Task: estimate the DFT (PBE) result for CoFe2Mn(110) surface (P4/mmm) (7.8-Å-thick slab).
Answer: work function φ 4.8 eV

Q: What does DFT (PBE) give for AuInPdPt (Pmm2)?
A: The average volume per atom is 17 Å3/atom.

Task: estimate the DFT (PBEsol) result for CdHg4S5(100) surface (Imm2) (8.3-Å-thick slab).
Answer: surface formation energy 0.3 J/m²

Task: estimate the WC result for B2 RuAl (Pm-3m).
Answer: average volume per atom 13 Å3/atom
Experiment gives it a volume of 13.39 Å³/atom (diffraction).

Task: estimate the DFT-LDA result for the (10-10) surface of hcp Ni (P63/mmc) (4.3 Å film).
Answer: work function φ 5.2 eV
Experimentally, Ni (Fm-3m) has a work function of 5.03 eV (Richardson value with A = 1380 A/cm2K2, thermionic emission).

Task: estimate the r2SCANh result for Hf3N8Si3 (P-6).
Answer: theoretical band gap E_g 3.4 eV

Task: estimate the PET-OMat-S (machine-learned potential) result for Bi2GaIn (P-4m2).
Answer: formation enthalpy 0.1 eV atom⁻¹

Task: estimate the PET-OMat-S (machine-learned potential) result for a Sn_Hg center in HgMg2 (Pnma) (1 of 8 replaced).
Answer: substitution energy E_sub 0.2 eV

Task: estimate the DFT (PBEsol) result for NbWTi2O8 (Cmmm).
Answer: lattice parameter a 6.619 Å, lattice constant b 6.809 Å and lattice parameter c 5.798 Å

Task: estimate the DFT (PBEsol) result for a neutral In vacancy (site 3 of 3) in In7Bi (P-6m2) (24-atom cell, In-rich).
Answer: defect formation enthalpy ΔH_f 0.5 eV

Q: What does HSEsol give for a neutral V_B center in a sheet of BSb (32-atom supercell) (remark: doubtful: the k-points may have missed a band edge, or a crossing of bands)?
A: The ionization energy is 5.6 eV.

Q: What does r2SCAN+D3(BJ) give for a 2D sheet of HfSe2Te2Ti (Pm) (layer count 2)?
A: The cleavage energy is 0.4 J/m².